Simulation summary

DD-RSH-CAM run on YGa2AlN4 [I-4] finished: computed minimum direct band gap = 4.171 eV
hybrid DFT (HSE06) run on manganese gallium nitride (Mn3GaN) [P-4m2], constrained to the Mn3AgN lattice finished: D(E) averaged from about 0.4 eV below to about 0.4 eV above EF = 0.321 states/eV per atom, maximum local spin moment = 3.945 μB [experimental value: unstrained Mn3GaN (cubic, Pm-3m): ordered moment 2.34 μB (for Mn, 4.2 K)]
hybrid DFT (HSE06) run on InAlBAs3 [Pmn21], constrained to the InAlBP3 lattice finished: computed E_gap = 0.8 eV
DFT (r2SCAN) run on PtAl4Si [P4/mmm] finished: computed E_gap = 0.0 eV
DFT (r2SCAN) run on HgGeF6 [R-3] finished: volume = 13 A^3/atom
DFT (r2SCAN) run on BeCdZn2Se4 [Cm] finished: ρ_calc = 5.203 g/cc, average nearest-neighbor distance ⟨dNN⟩ = 2.371 angstrom, a-axis lattice constant = 13.31 angstrom, cell parameter along the b axis = 3.981 angstrom, c-axis length = 6.941 angstrom, β (conventional cell) = 99.64 deg
DFT (PBEsol) run on La3CuSnSe7 [P63] (remark: doubtful) finished: static dielectric constant = 18
SCAN+rVV10 run on SrCaPt2Cd [Imm2] finished: computed E_gap = 0.0 eV
DFT (r2SCAN) run on LiScSSe [Cc] (remark: doubtful) finished: directional harmonic mean hole mass ⟨1/mh*⟩⁻¹ = 3.086 m0
Stillinger-Weber (force field) run on Cd5ZnTeS3Se2 [Cm] finished: K0 = 59 GPa
r2SCAN+rVV10 run on SnZr3STe7 [P3m1], (0001) biaxial strain, ε = -2.4% finished: volume = 29 A^3/atom
PET-OMat-S (machine-learned potential) run on NaCdSb [P4/nmm] finished: heat of formation = -0.3 eV per atom
hybrid DFT (HSE06) run on HfNbMo2 [Pm], constrained to the TiNbMo2 lattice finished: computed E_gap = 0.0 eV
PET-OMat-S+D3(BJ) (machine-learned potential) run on SnZnSe2 [R3m] finished: lowest zone-center optical phonon frequency (negative if imaginary) = 37.21 cm-1
HSE06+D3(BJ) run on GeAsSe [Pnna], (001) biaxial strain, ε = +1.5% finished: computed E_gap = 2.2 eV
DFT (r2SCAN) run on LaPbSbO6 [P312], +2% biaxial strain in the (11-20) plane finished: volume = 15 A^3/atom
hybrid DFT (HSE06) run on TaIrRhZn [I-4m2], uniaxial strain ∥ [001]: +0.75% finished: computed E_gap = 0.0 eV
hybrid DFT (HSE06) run on Mn2CoIn [F-43m] (remark: not the ground state) finished: computed E_gap = 0.0 eV
PBEsol+D3(BJ) run on gallium monoarsenide (GaAs) finished: volume = 22 A^3/atom [experimental value: volume 22.59 Å³/atom (diffraction)]
optPBE-vdW run on CrTiAs2 [P-3m1] finished: volume = 17 A^3/atom
r2SCAN+D4 run on Cs5AgBr4 [I4/mmm] finished: me* = 0.45 m0
PET-OMat-S (machine-learned potential) run on BaAu2InS4 [I222] finished: volume = 26 A^3/atom
PET-OMat-S+D3(BJ) (machine-learned potential) run on MgZnGeO4 [Imma] finished: K0 = 157 GPa
DFT (PBEsol) run on ScHf2N3 [P-3m1] finished: c33 = 464.2 GPa, c44 = 196.0 GPa, ħω_p (directional average) = 7.145 eV, unscreened plasma energy in the basal plane = 7.458 eV, Drude ħω_p (c-axis component) = 6.472 eV, orientation-averaged ρλ product = 9.252 10⁻¹⁶ Ω m²